DFT results

- MnPd10 (space group C2/m): DFT (PBEsol) volume 14 Å³ per atom
- Ni2Cu2Al3 (space group R3m): PET-OMat-S (machine-learned potential) volume 13 Å³ per atom
- TiPdNiGa (space group F-43m): DFT (PBEsol) volume 14 Å³ per atom
- barium zincate (space group Pna2_1): DFT-LDA volume 16 Å³ per atom; vs experiment: BaZnO2 (P3121): volume 16.84 Å³/atom (diffraction)
- CsRbBi2H2 (space group P1): MACE-MPA-0+D3(BJ) (machine-learned potential) (remark: doubtful) volume 32 Å³ per atom
- Pd5Au7 (space group C2/m): PET-OMat-S (machine-learned potential) volume 17 Å³ per atom
- TiWRu6Al4 (space group Pmmm): DFT (PBEsol) volume 14 Å³ per atom
- Cu2ZnSnS4 (space group I-42m): DFT (PBEsol) volume 19 Å³ per atom; vs experiment: Cu2ZnSnS4 (I-4): volume 20.02 Å³/atom (293 K, diffraction)
- Hf3CdHg2Ga6 (space group C2/m): MACE-MPA-0 (machine-learned potential) volume 18 Å³ per atom
- AlGa3O4 (space group C2): r2SCAN meta-GGA volume 13 Å³ per atom
- LiLuF4 (space group I41/a): r2SCAN+SOC volume 11 Å³ per atom
- Ba4MnCuSi6 (space group Fmm2): DFT (PBEsol) (remark: not the ground state) volume 25 Å³ per atom
- ZrNi5Al4 (space group P4/mmm): EAM (force field) volume 14 Å³ per atom
- Cs4IrRhBr10 (space group I4/mmm): DFT (PBEsol) volume 36 Å³ per atom
- CoMg4Zn4 (space group P-6): r2SCAN meta-GGA volume 16 Å³ per atom
- Pd2CuIn4 (space group R-3m): DFT (PBEsol) volume 20 Å³ per atom
- Nb2TiVO8 (space group Cmmm): DFT (PBEsol) volume 11 Å³ per atom
- LiBaBi (space group P6_3/mmc): r2SCAN meta-GGA volume 34 Å³ per atom
- TaGe (space group P2_13): SevenNet-l3i5 (machine-learned potential) volume 17 Å³ per atom
- β-RbCrCl3: r2SCAN meta-GGA (remark: not the ground state) volume 27 Å³ per atom
- Y4HfC4N (space group I4/m): GAM volume 15 Å³ per atom
- Mg4PdPtH8 (space group Cmmm): SevenNet-0 (machine-learned potential) volume 9 Å³ per atom
- Ba2HfTiS6 (space group P4mm): r2SCAN meta-GGA volume 24 Å³ per atom
- Rh4Co (space group C2/m): HSE06 hybrid DFT (remark: doubtful) volume 13 Å³ per atom
- ScPt2Zn2Ga2 (space group R-3m): PET-MAD-S 1.6 (machine-learned potential) volume 16 Å³ per atom
- Sr2Ba3CdPb2Te8 (space group C2/m): DFT (PBEsol) volume 37 Å³ per atom
- Pb4Mg2Ge2SeS7 (space group Fmm2): r2SCAN meta-GGA volume 23 Å³ per atom
- V5Cu (space group P2/m): r2SCAN meta-GGA volume 13 Å³ per atom
- Zn3TlInSe6 (space group R3): WC volume 26 Å³ per atom
- PbMn2Cl6 (space group P-31m): HSE06 hybrid DFT volume 26 Å³ per atom
- SrSiH6 (space group R-3m): r2SCAN meta-GGA volume 10 Å³ per atom
- Ag3SeF2 (space group Immm): SevenNet-0 (machine-learned potential) (remark: doubtful: it relaxed to a cell whose proportions differ from the given one's by over 8%) volume 17 Å³ per atom